Q: What does Eliashberg theory (on r²SCAN's linear response, with PBEsol's spin-orbit correction) give for cubic Ba₄MgSb₃O₁₂ in Im3̄m, cubic (spin-orbit: if heavy)?
A: The superconducting transition temperature from isotropic Eliashberg theory is 15.7 K, the r2SCAN superconducting critical temperature from the anisotropic Eliashberg equations with any spin–orbit coupling (SOC) correction applied is 15.8 K, the electron-phonon coupling constant is 0.84, the logarithmic average phonon frequency ω_log in r2SCAN, including any spin-orbit correction is 33.3 meV, the γ (r2SCAN, with SOC correction if any) is 6.22 mJ/(mol K²) and the clean-limit λ_L (r2SCAN, SOC-corrected where applicable) is 108 nm.

Task: estimate the isotropic Eliashberg theory in PBEsol result for trigonal ScAsS in P3m1, trigonal.
Answer: superconducting transition temperature from isotropic Eliashberg theory 0.8 K

Q: What does isotropic Eliashberg theory in r²SCAN give for trigonal Ti₄Al₂CO in P3̄m1, trigonal?
A: The superconducting transition temperature from isotropic Eliashberg theory is 0.2 K.

Q: What does isotropic Eliashberg theory in r²SCAN give for Heusler AgAuZn₂?
A: The superconducting transition temperature from isotropic Eliashberg theory is 0.3 K.

Task: estimate the isotropic Eliashberg theory in r²SCAN result for rhombohedral Zr₃Nb₂MoC₆ in R3m, rhombohedral.
Answer: superconducting transition temperature from isotropic Eliashberg theory 7.8 K

Task: estimate the isotropic Eliashberg theory in r²SCAN result for hexagonal Pb₃Sn in P6₃/m, hexagonal.
Answer: superconducting transition temperature from isotropic Eliashberg theory 7.4 K

Task: estimate the isotropic Eliashberg theory in r²SCAN result for Y3InN3 in P4/mmm (spin-orbit: if heavy).
Answer: superconducting transition temperature from isotropic Eliashberg theory 3.1 K

Q: What does isotropic Eliashberg theory in r²SCAN give for orthorhombic Ti₂NbO in Cmmm, orthorhombic (spin-orbit: if heavy)?
A: The superconducting transition temperature from isotropic Eliashberg theory is 0.0 K.

Q: What does isotropic Eliashberg theory in r²SCAN give for hexagonal Y₂CuSi₃ in P6̄m2, hexagonal (spin-orbit: if heavy)?
A: The superconducting transition temperature from isotropic Eliashberg theory is 0.6 K.

Task: estimate the isotropic Eliashberg theory in r²SCAN result for orthorhombic ScZr₂N₃ in Immm, orthorhombic.
Answer: superconducting transition temperature from isotropic Eliashberg theory 3.0 K

Q: What does isotropic Eliashberg theory in r²SCAN give for cubic Ir₂Si in Fm3̄m, cubic?
A: The superconducting transition temperature from isotropic Eliashberg theory is 1.4 K.

Q: What does isotropic Eliashberg theory in r²SCAN give for La6YCd in R32 (spin-orbit: if heavy)?
A: The superconducting transition temperature from isotropic Eliashberg theory is 9.0 K.

Task: estimate the isotropic Eliashberg theory in r²SCAN result for tetragonal BaCaSi₄ in I4̄m2, tetragonal (spin-orbit: if heavy).
Answer: superconducting transition temperature from isotropic Eliashberg theory 0.7 K

Task: estimate the isotropic Eliashberg theory in PBEsol result for tetragonal MoTc₄Si₃ in I4/mcm, tetragonal.
Answer: superconducting transition temperature from isotropic Eliashberg theory 12.7 K

Q: What does isotropic Eliashberg theory in r²SCAN give for hexagonal Ti₄NbCN₄ in P6₃/mmc, hexagonal?
A: The superconducting transition temperature from isotropic Eliashberg theory is 6.9 K.

Task: estimate the isotropic Eliashberg theory in r²SCAN result for cubic ScTc₂ in Fd3̄m, cubic (spin-orbit: if heavy).
Answer: superconducting transition temperature from isotropic Eliashberg theory 13.1 K
When ScTc2 (P63/mmc) is measured, the superconducting temperature is 10.9 K.

Q: What does isotropic Eliashberg theory in r²SCAN give for tetragonal Er₂Cu₂In in P4/mbm, tetragonal?
A: The superconducting transition temperature from isotropic Eliashberg theory is 1.3 K.

Q: What does isotropic Eliashberg theory in r²SCAN give for Li2PdH3 in Immm (spin-orbit: if heavy)?
A: The superconducting transition temperature from isotropic Eliashberg theory is 15.0 K.

Q: What does isotropic Eliashberg theory in r²SCAN give for orthorhombic Mo₄Zn₅Ga₅ in Cmmm, orthorhombic (spin-orbit: if heavy)?
A: The superconducting transition temperature from isotropic Eliashberg theory is 1.1 K.

Q: What does Eliashberg theory (on r²SCAN's linear response, with PBEsol's spin-orbit correction) give for cubic PdBi₃ in Im3̄, cubic (spin-orbit: if heavy)?
A: The superconducting transition temperature from isotropic Eliashberg theory is 2.5 K, the r2SCAN superconducting critical temperature from the anisotropic Eliashberg equations with any spin–orbit coupling (SOC) correction applied is 2.7 K, the electron-phonon coupling constant is 0.78, the logarithmic average phonon frequency ω_log in r2SCAN, including any spin-orbit correction is 6.5 meV, the γ (r2SCAN, with SOC correction if any) is 12.48 mJ/(mol K²) and the clean-limit λ_L (r2SCAN, SOC-corrected where applicable) is 119 nm.

Task: estimate the Eliashberg theory (on r²SCAN's linear response, with PBEsol's spin-orbit correction) result for Hf3Si in Pm-3n (spin-orbit: if heavy).
Answer: superconducting transition temperature from isotropic Eliashberg theory 8.7 K, r2SCAN superconducting critical temperature from the anisotropic Eliashberg equations with any spin–orbit coupling (SOC) correction applied 9.3 K, electron-phonon coupling constant 1.06, logarithmic average phonon frequency ω_log in r2SCAN, including any spin-orbit correction 11.5 meV, γ (r2SCAN, with SOC correction if any) 20.85 mJ/(mol K²) and clean-limit λ_L (r2SCAN, SOC-corrected where applicable) 68 nm

Q: What does isotropic Eliashberg theory in r²SCAN give for rhombohedral Sc₄Se₃S in R3̄m, rhombohedral (spin-orbit: if heavy)?
A: The superconducting transition temperature from isotropic Eliashberg theory is 2.8 K.

Task: estimate the isotropic Eliashberg theory in r²SCAN result for hexagonal ScC in P6̄2m, hexagonal.
Answer: superconducting transition temperature from isotropic Eliashberg theory 0.3 K

Q: What does Eliashberg theory (on r²SCAN's linear response, with PBEsol's spin-orbit correction) give for cubic V₂W in Fd3̄m, cubic (spin-orbit: if heavy)?
A: The superconducting transition temperature from isotropic Eliashberg theory is 0.0 K, the r2SCAN superconducting critical temperature from the anisotropic Eliashberg equations with any spin–orbit coupling (SOC) correction applied is 0.0 K, the electron-phonon coupling constant is 0.34, the logarithmic average phonon frequency ω_log in r2SCAN, including any spin-orbit correction is 24.0 meV, the γ (r2SCAN, with SOC correction if any) is 4.74 mJ/(mol K²) and the product λ⟨ω²⟩ of EPC constant and mean square phonon frequency in r2SCAN, with any SOC correction is 268 meV².

Q: What does isotropic Eliashberg theory in r²SCAN give for Cu4Ga3Ge in R3?
A: The superconducting transition temperature from isotropic Eliashberg theory is 2.8 K.

Q: What does Eliashberg theory (on r²SCAN's linear response, with PBEsol's spin-orbit correction) give for orthorhombic TaW₅ in Cmmm, orthorhombic (spin-orbit: if heavy)?
A: The superconducting transition temperature from isotropic Eliashberg theory is 0.0 K, the r2SCAN superconducting critical temperature from the anisotropic Eliashberg equations with any spin–orbit coupling (SOC) correction applied is 0.0 K, the electron-phonon coupling constant is 0.19, the logarithmic average phonon frequency ω_log in r2SCAN, including any spin-orbit correction is 18.5 meV, the γ (r2SCAN, with SOC correction if any) is 5.90 mJ/(mol K²) and the product λ⟨ω²⟩ of EPC constant and mean square phonon frequency in r2SCAN, with any SOC correction is 77 meV².

Task: estimate the isotropic Eliashberg theory in PBEsol result for hexagonal RaThHg₂Pb₂ in P6̄m2, hexagonal.
Answer: superconducting transition temperature from isotropic Eliashberg theory 0.0 K

Q: What does Eliashberg theory (on r²SCAN's linear response, with PBEsol's spin-orbit correction) give for monoclinic ZrTaTe₆ in Pm, monoclinic (spin-orbit: if heavy)?
A: The superconducting transition temperature from isotropic Eliashberg theory is 0.3 K, the r2SCAN superconducting critical temperature from the anisotropic Eliashberg equations with any spin–orbit coupling (SOC) correction applied is 0.7 K, the electron-phonon coupling constant is 0.43, the logarithmic average phonon frequency ω_log in r2SCAN, including any spin-orbit correction is 10.5 meV, the γ (r2SCAN, with SOC correction if any) is 7.21 mJ/(mol K²) and the clean-limit λ_L (r2SCAN, SOC-corrected where applicable) is 60 nm.

Task: estimate the Eliashberg theory (on r²SCAN's linear response, with PBEsol's spin-orbit correction) result for trigonal Pd₂AuBe₃ in P3̄m1, trigonal (spin-orbit: if heavy).
Answer: superconducting transition temperature from isotropic Eliashberg theory 2.2 K, r2SCAN superconducting critical temperature from the anisotropic Eliashberg equations with any spin–orbit coupling (SOC) correction applied 2.3 K, electron-phonon coupling constant 0.61, logarithmic average phonon frequency ω_log in r2SCAN, including any spin-orbit correction 13.9 meV, γ (r2SCAN, with SOC correction if any) 7.68 mJ/(mol K²) and clean-limit λ_L (r2SCAN, SOC-corrected where applicable) 31 nm

Q: What does isotropic Eliashberg theory in r²SCAN give for YZr5N6 in C2/m?
A: The superconducting transition temperature from isotropic Eliashberg theory is 9.2 K.

Q: What does isotropic Eliashberg theory in r²SCAN give for tetragonal Nd₂NiRh₃Ge₄ in P4̄m2, tetragonal?
A: The superconducting transition temperature from isotropic Eliashberg theory is 4.5 K.

Q: What does isotropic Eliashberg theory in r²SCAN give for Sc3AsSe2 in Immm?
A: The superconducting transition temperature from isotropic Eliashberg theory is 0.2 K.